AlB7N8 [P-6m2], at 3 GPa by HSE06@PBE => calculated lowest direct band-gap energy E_dir 3.848 eV
ordered In0.25Ga0.75P0.75Sb0.25 [Pmm2], uniaxially strained by -2.4% along [100] by optB88-vdW => N(E) within ~0.2 eV of E_F 0.043 states/eV per atom, elastic strain energy 4.400 meV/atom, uniaxial tensile stress (negative in compression) -2.286 GPa
ordered InP0.5As0.5 [I-42d] by GFN1-xTB (tight binding) => average volume per atom 27.2 Å^3/atom
Li3LaBi2 [P-3m1], ε_biax = -1% in the (0001) plane by PET-OMat-S (machine-learned potential) (remark: without LO-TO splitting) => ω_max(Γ) 350 cm⁻¹
K2BiPb3 [R-3m] by DFT-PBE (remark: doubtful) => N(E) within ~0.2 eV of E_F 0.477 states/eV per atom
MgCdZn4O6 [P2/m] by MACE-MPA-0 (machine-learned potential) => bulk elastic modulus 157 GPa
Se [P3121], +1% uniaxial strain along [0001] by HSE06@PBE => calculated E_gap 0.91 eV [lab value: unstrained Se (P3121): band gap = 1.8 eV (0 K)]
SnZnTe2 [P4mm] by rev-vdW-DF2 => softest optical mode frequency at q = 0 (negative if unstable) 34.46 cm⁻¹
ordered W0.25Mo0.75 [Cmmm], uniaxially strained by -4.5% along [010], zero transverse strain by DFT-r2SCAN => softest optical mode frequency at q = 0 (negative if unstable) 102.5 cm⁻¹
ordered Hf0.5Zr0.25Ti0.25NBr, sheet, both in-plane lattice constants changed by +2.25% by DFT-HSE06 => calculated lowest direct band-gap energy E_dir 2.344 eV
SrAl2Si2 [P-3m1], at p = 6 GPa by DFT-r2SCAN => cell length a 4.090 angstrom, cell length c 7.201 angstrom, crystal density 3.148 g/cm3, nearest-neighbor distance averaged over all atoms 2.593 angstrom, shortest Si–neighbor distance in the first coordination shell 2.473 angstrom, distance from Si to its farthest first-shell neighbor 2.529 angstrom [lab value: SrAl2Si2 (trigonal CaAl2Si2-type, P-3m1) at ambient pressure: a = 4.19, c = 7.429 Å (powder XRD)]
Cd4ZnS2Te3 [R3m] by Stillinger-Weber (force field) => G_Hill 24.48 GPa, modulus of elasticity (Hill average) 62.99 GPa, elastic tensor component C11 81.22 GPa, elastic tensor component C12 31.91 GPa, elastic tensor component C13 31.32 GPa, elastic tensor component C33 91.36 GPa
PdAl2Ge2 [P-3m1] by PET-OMat-S (machine-learned potential) => average volume per atom 18.4 Å^3/atom
tungsten trisulfide [Cmcm] by DFT-r2SCAN => average volume per atom 37.7 Å^3/atom
Sr2HfSnO6 [P4/m], ε_biax = +1% in the (001) plane by DFT-PBEsol => out-of-plane strain ε_⊥ for the (001) orientation -0.556 %
Zr3SiO8 [P2/m] by LAK => CBM effective mass 0.76 m_e
Sn2N2S [P6_3/mmc] by DFT-PBEsol => average volume per atom 14.9 Å^3/atom
BiSb3Se6 [R3m] by PET-OMat-S+D3(BJ) (machine-learned potential) => softest optical mode frequency at q = 0 (negative if unstable) 20.50 cm⁻¹
ordered Si0.5Ge0.25Sn0.25 [Pmm2], ε_biax = +3% in the (001) plane by GFN1-xTB (tight binding) => softest optical mode frequency at q = 0 (negative if unstable) 64.57 cm⁻¹
AgInBr2 [P-3m1], ε_biax = +1.5% in the (0001) plane by DFT-PBE => elastic strain energy 0.963 meV/atom, average in-plane stress (tensile positive) 0.404 GPa
Cs2LiMnC6N6 [Fm-3m], -3% uniaxial strain along [110] by DFT (LDA) => maximum local spin moment 1.754 Bohr magnetons
yttrium nickel borocarbide [I4/mmm] by DFT (LDA) => N(E) within ~0.2 eV of E_F 0.469 states/eV per atom
m-hafnium oxide, uniaxially strained by -1% along [001] by optB88-vdW => CBM effective mass 1.24 m_e
ordered Al1.5Ga0.5S3 [R3], uniaxially strained by +2.25% along [0001], zero transverse strain by DFT-PBE => nearest-neighbor distance averaged over all atoms 2.411 angstrom, shortest S–neighbor distance in the first coordination shell 2.402 angstrom, distance from S to its farthest first-shell neighbor 2.603 angstrom